Simulation summary

r²SCAN predicts that LaPd2Ga2 (I4/mmm) has a crystallographic density D_x of 8.278 g/cm³, an average nearest-neighbour interatomic distance of 2.691 Å, a length of lattice vector a of 4.418 Å, a c lattice constant of 10.10 Å and a mean Ga-site bond distance (CN = 5) of 2.540 Å. GGA-PBEsol predicts that CsCl-type TaW (SL with (m, n) = (1, 1)) has a crystallographic density D_x of 18.34 g/cm³, an average nearest-neighbour interatomic distance of 2.779 Å, a length of lattice vector a of 3.209 Å, an average distance between W and its 8 nearest neighbours of 2.779 Å and an average distance between Ta and its 8 nearest neighbours of 2.779 Å. GGA-PBEsol gives Mg3ZnO4 (Pm-3m) a crystallographic density D_x of 4.439 g/cm³, an average nearest-neighbour interatomic distance of 2.115 Å, a length of lattice vector a of 4.230 Å, an average distance between Mg and its 6 nearest neighbours of 2.115 Å and an average distance between Zn and its 6 nearest neighbours of 2.115 Å. GGA-PBEsol gives cubic C4 Hf3 Ta1 (Pm3̄m) a crystallographic density D_x of 13.41 g/cm³, an average nearest-neighbour interatomic distance of 2.279 Å, a length of lattice vector a of 4.558 Å, an average distance between Ta and its 6 nearest neighbours of 2.279 Å and an average distance between Hf and its 6 nearest neighbours of 2.279 Å. GGA-PBEsol gives Ti2Fe (I4/mcm) a crystallographic density D_x of 5.834 g/cm³, an average nearest-neighbour interatomic distance of 2.484 Å, a length of lattice vector a of 5.725 Å, a c lattice constant of 5.265 Å and a mean Ti-site bond distance (CN = 4) of 2.484 Å. GGA-PBEsol gives rhombohedral Ag1 Ru1 (R3̄m) a crystallographic density D_x of 11.69 g/cm³, an average nearest-neighbour interatomic distance of 2.710 Å, a length of lattice vector a of 2.710 Å, a c lattice constant of 13.99 Å and a mean Ag-site bond distance (CN = 12) of 2.759 Å. In experiments on Cu2 Li1 Si1 (Fm-3m), a = 5.776 Å (diffraction). GGA-PBEsol gives cubic Cu2 Li1 Si1 (Fm3̄m) a crystallographic density D_x of 5.854 g/cm³, an average nearest-neighbour interatomic distance of 2.463 Å, a length of lattice vector a of 5.687 Å and a mean Si-site bond distance (CN = 8) of 2.463 Å. GGA-PBEsol gives cubic Pb1 Se4 Sn3 (Pm3̄m) a crystallographic density D_x of 6.811 g/cm³, an average nearest-neighbour interatomic distance of 2.992 Å, a length of lattice vector a of 5.985 Å, an average distance between Pb and its 6 nearest neighbours of 2.992 Å and an average distance between Sn and its 6 nearest neighbours of 2.992 Å. GGA-PBEsol gives tetragonal Pb1 Sn1 Te2 (P4/mmm) a crystallographic density D_x of 7.520 g/cm³, an average nearest-neighbour interatomic distance of 3.176 Å, an average distance between Pb and its 6 nearest neighbours of 3.177 Å and an average distance between Sn and its 6 nearest neighbours of 3.177 Å. As measured, Rb1 S2 Y1 (R-3m) has a = 4.044 Å (X-ray diffraction). GGA-PBEsol predicts that rhombohedral Rb1 S2 Y1 (R3̄m) has a crystallographic density D_x of 3.746 g/cm³, an average nearest-neighbour interatomic distance of 2.877 Å, a length of lattice vector a of 4.018 Å, a c lattice constant of 22.68 Å and a mean Y-site bond distance (CN = 6) of 2.743 Å. GGA-PBEsol predicts that trigonal C3 Hf1 Ti2 (P3̄m1) has a crystallographic density D_x of 8.035 g/cm³, an average nearest-neighbour interatomic distance of 2.190 Å, a length of lattice vector a of 3.121 Å, a c lattice constant of 7.603 Å and a mean Ti-site bond distance (CN = 6) of 2.176 Å. GGA-PBEsol gives hexagonal Sn1 Y1 Zn1 (P6₃/mmc) a crystallographic density D_x of 6.956 g/cm³, an average nearest-neighbour interatomic distance of 2.815 Å, a length of lattice vector a of 4.547 Å, a c lattice constant of 7.278 Å and a mean Zn-site bond distance (CN = 7) of 2.950 Å.